Calculated properties

We ran LDA on orthorhombic C₂H₂N₂S (#62) and found that its computed smallest direct gap is 2.050 eV.
When monoclinic C₈H₁₈N₂Se₄ (#12) (in the C₈H₁₈N₂S₄ lattice) is calculated with HSE06+D3, the computed smallest direct gap is 2.509 eV.
When rhombohedral ordered In₀.₇₅Ga₀.₂₅Se (#160) (+1% biaxial strain parallel to (0001)) is calculated with LDA, the computed smallest direct gap is 0.165 eV.
We ran MN15-L on tetragonal CdLi₂S₄Si (#121) and found that its computed smallest direct gap is 3.899 eV. When CdLi2S4Si (Pmn21) is measured, the band gap is 3.76 eV.